rhombohedral Cu4Al3 (R-3) was studied in r2SCAN+D3(BJ)-ATM, where its density of states within about 0.4 eV of the Fermi level equals 0.171 states/eV per atom.
Within HSEsol, N-site Cl in tetragonal BaPdN (P4_2/mmc) (substituted fraction x = 1/8) is found to have a density of states within about 0.4 eV of the Fermi level of 0.352 states/eV per atom.
Within HSE06, In-site Au in cubic Nb3In (Pm-3n) (25% Au doping) is found to have a density of states within about 0.4 eV of the Fermi level of 0.987 states/eV per atom.
Within HSE06, Sb substituting for As (4-fold site) in YCuAs2 (C2/m) (1 in 16) (remark: doubtful: the cell isn't fully relaxed) is found to have a density of states within about 0.4 eV of the Fermi level of 0.122 states/eV per atom.
Within PBEsol, Hf3AlC2 MAX phase is found to have a density of states within about 0.4 eV of the Fermi level of 0.255 states/eV per atom.
Within r2SCAN+D3(BJ)-ATM, Ca-site Zr in rhombohedral SrCa3Rh (R-3m) (substituted fraction x = 1/21) is found to have a density of states within about 0.4 eV of the Fermi level of 0.722 states/eV per atom.
Within LAK, Pb substituting for Cu in Cu2Al3 (P-3m1) (1 in 12) is found to have a density of states within about 0.4 eV of the Fermi level of 0.257 states/eV per atom.
rhombohedral ordered ScHf0.75Zr0.25N2 (R-3m) was studied in SOGGA, where its density of states within about 0.4 eV of the Fermi level equals 0.227 states/eV per atom.
Co substituting for Mo in Mo2C (P-31m) (1 in 18) was studied in LDA, where its density of states within about 0.4 eV of the Fermi level equals 0.657 states/eV per atom.
Sn-site Sb in monoclinic GeSi5C5Sn (Pm) (substituted fraction x = 1/4) was studied in HISS, where its density of states within about 0.4 eV of the Fermi level equals 0.065 states/eV per atom.
L10 CoPt (P4/mmm) was studied in HSE06 (remark: doubtful: it relaxed to a cell whose proportions differ from the given one's by over 8%), where its density of states within about 0.4 eV of the Fermi level equals 0.298 states/eV per atom, its spin polarisation near the Fermi level equals -36.02 % and its largest spin moment on one atom equals 2.466 μB. In the lab, it shows an ordered moment of 1.7 μB (for Co, on a powder).
Within r2SCAN+SOC, orthorhombic ZrRhPdAu (Pmmm) (remark: doubtful: the average over energy may be far from the value at the Fermi level itself, and can even change the other way) is found to have a density of states within about 0.4 eV of the Fermi level of 0.316 states/eV per atom.